Simulation summary

## chromium rhenium oxide CrReO6 in P4/mbm, using the CrMoO6 cell parameters
PBEsol results
density of states within about 0.4 eV of the Fermi level: 0.284 states/eV per atom

## TiZr2O6 in Immm
r2SCANh results
calculated band gap: 2.9 eV

## AlN, sheet, +1.6% biaxial strain in its plane
PBE results
mean distance to the nearest neighbour: 1.839 Å
height between the outermost atoms: 0.000 Å
shortest distance from Al to its first shell of neighbours: 1.839 Å
longest distance from Al to its first shell of neighbours: 1.839 Å

## ordered Hg0.25Cd0.75S0.5Se0.5 in P3m1, (0001) biaxial strain, ε = +2%
SevenNet-l3i5+D3(BJ) (machine-learned potential) results
remark: without LO-TO splitting
highest zone-center phonon frequency: 266 cm⁻¹

## gold indium oxide AuInO2 in P3m1
MACE-MPA-0 (machine-learned potential) results
remark: without LO-TO splitting
highest zone-center phonon frequency: 344 cm⁻¹

## In5AlP2As4 in Cm
PBE results
density: 4.859 g/cm³
mean distance to the nearest neighbour: 2.571 Å
lattice constant a: 22.17 Å
lattice constant b: 4.258 Å
lattice constant c: 7.392 Å
β of the conventional cell: 109.4 °

## nickel tin antimonide Ni3Sn2Sb2 in C2/m
PBE results
lattice constant a: 12.34 Å
lattice constant b: 4.095 Å
lattice constant c: 5.305 Å
density: 8.340 g/cm³
mean distance to the nearest neighbour: 2.596 Å
β of the conventional cell: 102.5 °

## ordered Sn0.25Si0.75 in P3m1, using the GeSi3 cell parameters
PET-OMat-S (machine-learned potential) results
remark: without LO-TO splitting
highest zone-center phonon frequency: 510 cm⁻¹

## LaScSi2O7 in C2, at 16 GPa
GW (G0W0 from PBE) results
calculated band gap: 7.6 eV

## magnesium zinc sulfide MgZn2S3 in Cc, sheared by +3.6% between the [001] and [010] axes
PBEsol results
mean electron effective mass: 0.19 electron masses

## Ca4Mg7Zn in Amm2, +1% biaxial strain in the (001) plane
MACE-MPA-0 (machine-learned potential) results
energy relative to the unstrained cell: 1.040 meV/atom
mean in-plane stress, positive in tension: 0.602 GPa

## cubic rubidium cadmium trifluoride in Pm-3m, using the KCdF3 cell parameters
PET-MAD-S 1.6 (machine-learned potential) results
lowest optical phonon at the zone centre (negative if imaginary): 72.79 cm⁻¹

## ordered BaTi0.5Zr0.5O3 in Fm-3m
SevenNet-l3i5 (machine-learned potential) results
volume: 14 Å³ per atom

## intermetallic LiPdZn2 in Fm-3m, P = 5 GPa
rev-vdW-DF2 results
elastic constant C44: 75.23 GPa
Poisson's ratio (Hill average): 0.387

## BiSBr (bismuth sulfide bromide), sheet
HSE06 results
calculated smallest direct gap: 2.568 eV

## CrVAs2Cl2 in P-6m2, using the CrTaAs2Cl2 cell parameters
rev-vdW-DF2 results
mean distance to the nearest neighbour: 2.436 Å
mean distance from the V site to its 6 nearest neighbours: 2.500 Å

## 2H-tungsten(IV) selenide in P6_3/mmc, (0001) biaxial strain, ε = -0.5%
PBE+D3(BJ) results
lowest optical phonon at the zone centre (negative if imaginary): 27.12 cm⁻¹
mean electronic relative permittivity: 13.07

## ZrMoSiGe in Pmm2, using the ZrTiSiGe cell parameters
PBEsol results
mean distance to the nearest neighbour: 2.638 Å
mean distance from the Mo site to its 12 nearest neighbours: 2.830 Å

## CdAl2Te4 in Fd-3m
PBE results
bulk modulus: 47 GPa

## intermetallic Mn2NiAg in P4/mmm
PBE results
formation energy: 0.1 eV per atom

## ordered Sn0.125Si0.375Ge0.5 in P-43m, (111) biaxial strain, ε = -1.5%
PBEsol results
lattice constant a: 5.644 Å
density: 4.560 g/cm³
mean distance to the nearest neighbour: 2.421 Å
shortest distance from Ge to its first shell of neighbours: 2.401 Å
longest distance from Ge to its first shell of neighbours: 2.566 Å

## Zn8S7Se in P3m1
PET-OMat-S (machine-learned potential) results
formation energy: -0.8 eV per atom

## ω-tantalum metal
EAM (force field) results
energy relative to the bcc structure: 147.8 meV/atom

## SnO2 in P42/nmc
GW (G0W0 from LDA) results
calculated smallest direct gap: 2.277 eV
expt.: SnO2 (tetragonal, P42/mnm): band gap 3.6 eV

## Sb2SeTe2, sheet, biaxial in-plane strain ε = +0.8%
WC results
remark: doubtful
ionization potential: 5.0 eV

## ZrO2 (zirconium oxide) in P4_2/nmc, (001) biaxial strain, ε = +3.6%
optB88-vdW results
lowest optical phonon at the zone centre (negative if imaginary): -73.75 cm⁻¹

## ordered LiGa0.5Al0.5O2 in Pc
PBEsol results
remark: doubtful
hole mass (harmonic mean over directions): 1.281 m_e

## ordered Ga0.5Al1.5O3 in R3
GW (G0W0 from PBE) results
calculated smallest direct gap: 7.864 eV
expt.: Ga0.5Al1.5O3 (alloy, R-3c): band gap 7.88 eV (film, XPS energy-loss onset)

## CdCuGeSiO6 in R3
r2SCAN results
formation energy: -1.8 eV per atom

## ordered In0.25Ga0.375Al0.375N in Pm, (001) biaxial strain, ε = -2%
mBJ results
mean electron effective mass: 0.30 electron masses

## GaTe (gallium(II) telluride), sheet, biaxial in-plane strain ε = +1.6%
PBE results
mean electron effective mass: 0.12 electron masses

## AlB2N3 in Cmc21, +2.4% shear strain between [010] and [001]
PBE results
calculated smallest direct gap: 4.341 eV